Calculated properties

formula & symmetry & case & experiment & functional & remark & result \\
\hline
β-cristobalite-type GeO2 & I-42d & -1.2% uniaxial strain along [001] & unstrained GeO2 (rutile, P42/mnm): band gap 4.6 eV (single crystal, spectroscopic ellipsometry) & r2SCAN & - & calculated lowest direct bandgap 4.713 eV \\
monoclinic Ba2SrCaS4 & #10 & +0.75% axial strain in the [100] direction & - & sX-LDA & - & calculated lowest direct bandgap 2.569 eV; E(ε) − E(0) 0.279 meV per atom; σ_uniaxial (tensile > 0) 0.529 GPa \\
monoclinic Ba2SrCaO4 & #10 & +5.4% [100]/[010] shear strain & - & HSE06 & - & calculated lowest direct bandgap 3.568 eV \\
wurtzite AlAs & - & +1.2% axial strain in the [0001] direction & unstrained AlAs (F-43m): smallest direct gap 3.1 eV & GW (G₀W₀@HSE06) & - & calculated lowest direct bandgap 3.018 eV \\
trigonal Ga2AlP2Sb & #156 & at 3 GPa & - & PBEsol+D3 & doubtful: the gap is so narrow that the bands may be crossed or inverted & calculated lowest direct bandgap 0.017 eV \\
monoclinic CsNaTeBr4Cl2 & #5 & - & - & HSE06 & - & calculated lowest direct bandgap 3.539 eV \\
MgCd4S2Se3 & Imm2 & +3% biaxial strain in the (001) plane & - & r2SCAN0 & doubtful: the k-mesh, or the interpolation on it, may be too coarse & calculated lowest direct bandgap 2.766 eV \\
tetragonal scheelite BiVO4 & - & +2% (001) biaxial strain, out-of-plane dimension fixed & - & DD-r2SCANH & - & calculated lowest direct bandgap 3.725 eV \\
Cd2Hg2SeS3 & C2 & - & - & HSE06 & - & calculated lowest direct bandgap 1.047 eV \\
orthorhombic GaAl2P3 & #44 & at 8 GPa & - & rSCAN & - & calculated lowest direct bandgap 2.118 eV \\
tetragonal InAl2BN4 & #111 & at 2.5 GPa & - & r2SCAN & - & calculated lowest direct bandgap 2.602 eV \\
RbLi2SbBr6 & R-3 & +1.6% biaxial strain in the (0001) plane, other dimensions held & - & vdW-DF-cx & - & calculated lowest direct bandgap 3.024 eV \\
tetragonal CsNa2SbO4 & #121 & - & - & RS-DDH & - & calculated lowest direct bandgap 5.850 eV \\
rhombohedral SrAl2P2 & #166 & - & - & CAM-B3LYP & - & calculated lowest direct bandgap 4.520 eV \\
rhombohedral ZnIn4P4Se & #160 & - & - & DD-r2SCANH+SOC & - & calculated lowest direct bandgap 1.448 eV \\
rhombohedral TiTeHI & #160 & - & - & PBE0 & - & calculated lowest direct bandgap 2.806 eV \\